Computed values

formula & symmetry & functional & result & experiment \\
\hline
RbCuZrSe3 & Cmcm, #63 & optB88-vdW & unit-cell edge length a 3.921 Å; unit-cell parameter b 15.137 Å; unit-cell edge length c 10.250 Å & a = 3.895 Å (single crystal, 293 K, single-crystal X-ray diffraction, on the paper's own axes) \\
Fe2MnGa & Fm-3m & vdW-DF-cx & unit-cell edge length a 5.620 Å & - \\
α-dysprosium(III) sulfide & - & BLYP & unit-cell edge length a 7.679 Å; unit-cell parameter b 3.920 Å; unit-cell edge length c 15.316 Å & a = 10.609, b = 3.864, c = 10.429 Å (diffraction, on the paper's own axes) \\
La2MgTiO6 & P21/c & r2SCAN0 & unit-cell edge length a 5.531 Å; unit-cell parameter b 5.553 Å; unit-cell edge length c 9.574 Å; angle β between lattice vectors a and c 125.21 deg & a = 5.564 Å (powder XRD, on the paper's own axes) \\